[PBEsol+D3(BJ)] ordered Cd0.25Mg0.5Zn0.25S0.75Se0.25 (Cm, no. 8), -2.4% biaxial strain in the (001) plane: hole mass (harmonic mean over directions) = 0.469 m_e, energy relative to the unstrained cell = 4.763 meV/atom, mean in-plane stress, positive in tension = -1.409 GPa
[DFT (PBE)] Fe2MnNi (P2/m, no. 10) (remark: not the ground state): energy of formation = 0.1 eV/atom
[HSE06@PBE] Se2S (C2, no. 5), -3% biaxial strain in the (001) plane, other dimensions held: computed band gap = 1.4 eV
[rSCAN] Cu (Fm-3m): density of states within about 0.2 eV of the Fermi level = 0.284 states/eV per atom, mean Fermi velocity = 11.66 10⁵ m/s
[DFT (PBE)] RuNiTi2 (P4/mmm): density = 7.512 g/cm³, mean distance to the nearest neighbour = 2.631 Å, lattice constant a = 3.077 Å, lattice constant c = 5.967 Å, mean distance from the Ti site to its 14 nearest neighbours = 2.813 Å
[MACE-MPA-0+D3(BJ) (machine-learned potential)] GeSiO4 (P-3m1), at 2 GPa: volume = 19 Å³/atom
[r2SCAN meta-GGA] fluorite-type MgF2: volume = 10 Å³/atom; vs lab value: MgF2 (P42/mnm): volume = 10.87 Å³/atom (diffraction)
[DFT (PBEsol)] Au2Pb (Fd-3m), +2.4% biaxial strain in the (110) plane: lowest optical phonon at the zone centre (negative if imaginary) = -27.23 cm⁻¹
[DFT-LDA] ordered Mg0.5Hg0.5S (R3m, no. 160), +1.5% biaxial strain in the (0001) plane: volume = 24 Å³/atom
[r2SCAN meta-GGA] HgFeV3O10 (C2/m, no. 12): net moment = 0.3 μB/atom
[DFT (PBE)] Ti6Co3Al7 (Pmm2, no. 25), at 15 GPa: density of states within about 0.4 eV of the Fermi level = 0.847 states/eV per atom, largest spin moment on one atom = 0.000 μB
[vdW-DF-cx] SbVS4 (P-6m2), spins alternating (10-10) planes: largest spin moment on one atom = 0.004 μB
[HSE06@PBE] KAsF6 (R-3, no. 148): computed smallest direct gap = 7.728 eV
[rSCAN] lonsdaleite (C) (P63/mmc, no. 194): volume = 6 Å³/atom; vs lab value: volume = 5.56 Å³/atom (diffraction)
[rev-vdW-DF2] BN (F-43m): Poisson's ratio (Hill average) = 0.118, Vickers hardness (empirical estimate) = 57.32 GPa, longitudinal speed of sound in a polycrystal = 15.91 km/s, transverse speed of sound in a polycrystal = 10.47 km/s, elastic Debye temperature = 1884 K; vs lab value: Poisson's ratio = 0.15 (cubic), Vickers hardness = 45 GPa (cubic, 298 K), longitudinal speed of sound = 16420 m/s, or 16.42 km/s (zinc blende, average calculated from measured elastic moduli), transverse speed of sound = 10780 m/s, or 10.78 km/s (zinc blende, average calculated from measured elastic moduli), Debye temperature = 1700 K (zincblende, derived from infrared spectrum, infrared spectroscopy)
[DFT (PBEsol)] ZrVC2 (R-3m, no. 166): resistivity times mean free path, ρλ (in the basal plane) = 13.18 10⁻¹⁶ Ω m², resistivity times mean free path, ρλ (along c) = 8.774 10⁻¹⁶ Ω m²
[DFT-LDA] merenskyite (PdTe2): volume = 24 Å³/atom; vs lab value: volume = 23.90 Å³/atom (113 K, diffraction)
[TPSS] HfGeO4 (P4/mmm, no. 123) (remark: doubtful: it includes the strain energy of another functional's geometry): energy of formation = -2.2 eV/atom
[PBE0] beta-SiC: computed smallest direct gap = 6.497 eV; vs lab value: smallest direct gap = 6.0 eV (3C, 298 K)
[SevenNet-l3i5 (machine-learned potential)] In3O4Br (P4/mmm, no. 123), at 4 GPa: volume = 15 Å³/atom
[SevenNet-l3i5 (machine-learned potential)] ordered Ge0.25Si0.75O2 (P3, no. 143): volume = 17 Å³/atom
[DFT (PBEsol)] CrNbCSi (R3m, no. 160): density of states within about 0.2 eV of the Fermi level = 0.920 states/eV per atom, mean Fermi velocity = 2.626 10⁵ m/s, spin polarisation near the Fermi level = -11.07 %, largest spin moment on one atom = 0.326 μB
[DFT-LDA] Zn6STe5 (P-4m2, no. 115): mean electron mass = 0.08 m_e
[GW (G₀W₀@PBE)] ordered Ga1.5Al0.5O3 (R3, no. 146): computed band gap = 5.4 eV; vs lab value: Ga1.5Al0.5O3 (alloy, monoclinic beta, C2/m): band gap = 5.15 eV (film, XPS energy loss onset)
[SevenNet-l3i5 (machine-learned potential)] SrAg4Bi2 (R-3m, no. 166): volume = 25 Å³/atom
[revTPSS] Pb2HfSnO6 (P4mm), P4mm order with 33% unlike pairs: computed band gap = 2.4 eV
[DFT (PBEsol)] GaAl6N7 (R3m), -1% biaxial strain in the (0001) plane: strain normal to the (0001) plane = 0.386 %
[revPBE+D3(BJ)] ordered In0.5Ga0.25Al0.25As (Cm, no. 8) (remark: doubtful: the gap is so narrow that the bands may be crossed or inverted): computed band gap = 0.1 eV
[revPBE] Sc3BiO6 (R3, no. 146): mean electron mass = 1.32 m_e
[rev-vdW-DF2] HfSnS4 (P-3m1), -0.8% uniaxial strain along [11-20] (remark: doubtful): mean electron mass = 0.44 m_e
[DFT (PBEsol)] SnFeGe (Ima2, no. 46), spins ferromagnetic: net moment = 0.4 μB/atom
[DFT (PBEsol)] ordered Hf0.5Zr0.5SiO4 (C222, no. 21): energy of formation = -3.0 eV/atom